Task: estimate the GGA-PBE result for BaCaTiSnO6 in I-4 (remark: doubtful: it includes the strain energy of another functional's geometry).
Answer: formation energy -2.55 eV per atom

Q: What does MACE-MPA-0 (machine-learned potential) give for TaNbC2 in R-3m (+1.5% uniaxial strain along [0001]) (remark: without LO-TO splitting)?
A: The highest zone-center phonon frequency is 662 cm⁻¹.

Q: What does GGA-PBEsol give for GaInB2N4 in Cm?
A: The static dielectric constant is 13.9.

Q: What does PET-OMat-S (machine-learned potential) give for ScAg4 in I4/m (P = 4 GPa)?
A: The volume is 17.5 Å³ per atom.
When ScAg4 (I4/m) at ambient pressure is measured, the volume is 17.58 Å³/atom (diffraction).

Task: estimate the r²SCAN result for L12 YTl3.
Answer: volume 26.3 Å³ per atom
In the lab, YTl3 (Pm-3m) shows a volume of 25.63 Å³/atom (diffraction).

Task: estimate the GGA-PBEsol result for SbFeSe3 in R3c.
Answer: density 6.227 g/cm³, mean distance to the nearest neighbour 2.482 Å, lattice constant a 6.733 Å, lattice constant c 16.89 Å and mean distance from the Se site to its 3 nearest neighbours 2.592 Å

Q: What does mBJ give for Pb3ZrHf2O9 in Cmm2?
A: The calculated band gap is 3.25 eV.

Task: estimate the rev-vdW-DF2 result for CuGe2SnO5 in P3m1 (+0.5% biaxial strain in the (0001) plane).
Answer: net magnetic moment 0.03 μB per atom

Task: estimate the GGA-PBEsol result for ZrVN2 in R-3m.
Answer: volume 10.1 Å³ per atom

Q: What does PBE+D3(BJ) give for AlGaPAs in Pmc2_1 (applied [001]–[010] shear of +3.6%)?
A: The calculated band gap is 1.11 eV.

Q: What does GGA-PBE give for Si3As4 in P-43m?
A: The elastic constant C44 is 45.92 GPa, the Poisson's ratio (Hill average) is 0.229, the longitudinal speed of sound in a polycrystal is 5.138 km/s, the transverse speed of sound in a polycrystal is 3.045 km/s and the elastic Debye temperature is 357.6 K.

Q: What does RPBE give for α-Ga (-1.2% isotropic strain within the (001) plane)?
A: The density of states within about 0.2 eV of the Fermi level is 0.218 states/eV per atom, the energy relative to the unstrained cell is 0.775 meV/atom and the mean in-plane stress, positive in tension is -0.992 GPa.

Task: estimate the LDA result for Rh2NiCu in Cm (+1.5% strain along [100], no Poisson relaxation).
Answer: density of states within about 0.2 eV of the Fermi level 1.501 states/eV per atom, mean Fermi velocity 2.051 10⁵ m/s, energy relative to the unstrained cell 3.085 meV/atom and uniaxial stress, positive in tension 5.427 GPa

Task: estimate the HSE06@PBE result for AlTaO4 in P-4m2 (P = 1.5 GPa).
Answer: calculated smallest direct gap 5.064 eV

Task: estimate the MS2 result for a sheet of HfVS4 (+4% biaxial strain in its plane).
Answer: electron affinity 6.29 eV

Q: What does r²SCAN give for Sr2RuTiO6 in P4/mmm (P = 8 GPa)?
A: The density of states within about 0.2 eV of the Fermi level is 0.126 states/eV per atom.

Task: estimate the rev-vdW-DF2 result for GeSiCSn in R3m.
Answer: formation energy 0.20 eV per atom

Q: What does SevenNet-0 (machine-learned potential) give for Zn4SnSiO8 in I-4?
A: The lowest optical phonon at the zone centre (negative if imaginary) is 78.60 cm⁻¹.

Q: What does GGA-PBE give for Zn4S3Se in Pm?
A: The hole mass (harmonic mean over directions) is 0.386 m_e.

Q: What does HSE06@PBE give for W2Mo2SSe7 in Cm (+1.5% isotropic strain within the (100) plane)?
A: The calculated smallest direct gap is 1.790 eV.

Q: What does r²SCAN give for BaPtSi in P2_13?
A: The calculated band gap is 0.00 eV.

Q: What does SCAN give for Na4Cr4PAs3 in Pmm2 (+2.4% uniaxial strain along [001])?
A: The net magnetic moment is 0.92 μB per atom.

Task: estimate the HSEsol result for AlNbO4 in P-4m2.
Answer: calculated smallest direct gap 3.433 eV

Task: estimate the GGA-PBE result for 2H-Si (-0.5% isotropic strain within the (10-10) plane).
Answer: lowest optical phonon at the zone centre (negative if imaginary) 99.11 cm⁻¹

Q: What does GGA-PBE give for Lu12Ni6In in Im-3?
A: The lattice constant a is 9.463 Å.

Task: estimate the PBE+D3(BJ) result for ZrCl3 in P6_3/mcm (-0.75% uniaxial deformation along [1-100]).
Answer: volume 25.9 Å³ per atom
Experimentally, unstrained ZrCl3 (C2/m) has a volume of 40.84 Å³/atom (diffraction).

Task: estimate the SevenNet-l3i5 (machine-learned potential) result for AlIn3P4 in P-43m.
Answer: volume 25.0 Å³ per atom

Task: estimate the GGA-PBE result for GaInAsSb in R3m.
Answer: elastic constant C44 23.33 GPa, Poisson's ratio (Hill average) 0.262, Vickers hardness (empirical estimate) 3.988 GPa, longitudinal speed of sound in a polycrystal 3.926 km/s, transverse speed of sound in a polycrystal 2.231 km/s and elastic Debye temperature 238.1 K

Task: estimate the LDA result for CoZnO2 in P3m1 (-3% isotropic strain within the (0001) plane) (remark: not the ground state).
Answer: strain normal to the (0001) plane 3.572 %

Q: What does r²SCAN give for AuHg3 in Pm-3n?
A: The volume is 22.1 Å³ per atom.

Q: What does PET-OMAD-S (machine-learned potential) give for In2Ga2N3As in Cm?
A: The formation energy is -0.07 eV per atom.

Task: estimate the GGA-PBEsol result for Sr2ZrRuO6 in I4/m (remark: doubtful).
Answer: largest spin moment on one atom 1.061 μB